First-principles data

[HISS+SOC] beta-SrHfS3 (100), 3.5 Å thick: calculated energy band gap = 1.94 eV
[N12] Cu2GeS3 (100) (No. 44), 7.5 Å thick: calculated energy band gap = 0.34 eV; vs experiment: bulk Cu2GeS3 (Cc): band gap 1.59 eV (exciton photoluminescence)
[DFT-PBEsol] Pt3Pd (P63/mmc), (10-10) surface, 9.4 Å film: surface energy γ = 1.51 J/m²
[DFT-HSE06] Bi2O2S (Pnnm), (100) surface, 7.6 Å film: surface energy γ = 0.42 J/m²
[DFT-HSE06] CaGeO3 perovskite (001) (No. 62), 5.3 Å thick: ionization potential = 6.12 eV
[DFT-r2SCAN] 2H-CuAlO2 (P63/mmc), Ru substituting for Al, 12.5% Ru: lattice parameter a = 2.882 Å, length of lattice vector c = 11.30 Å, ⟨d⟩ from the doped site to its 6 NNs = 2.032 Å, change in average atomic volume = 2.667 %
[DFT-PBEsol] YIrO5 (No. 15), fluorine substituting for oxygen (FO) (site 1 of 3), 1 of 20 replaced: D(E) averaged from about 0.4 eV below to about 0.4 eV above EF = 0.603 states/eV per atom
[MACE-MPA-0 (machine-learned potential)] Hf2ZrRhAu2Al3 (No. 38): incompressibility = 141 GPa
[DFT-HSE06] AlAsO4 (100) (No. 4), 8.9 Å thick (remark: doubtful: a missing or small moment may come from starting with too little spin, or none): calculated energy band gap = 0.20 eV
[DFT-r2SCAN] Ta4AlC3 (No. 194), gold substituting for aluminum (AuAl), 16.7% Au-doped: D(E) averaged from about 0.4 eV below to about 0.4 eV above EF = 0.252 states/eV per atom
[HSE12s] CdAlSbSe (11-20) (No. 160), 6.5 Å thick: ionization potential = 5.62 eV
[DFT-r2SCAN] Mg4NiPtS8 (No. 12): mean nearest-neighbour (NN) distance of nickel for a coordination number of 6 = 2.349 Å, mean nearest-neighbour (NN) distance of platinum for a coordination number of 6 = 2.406 Å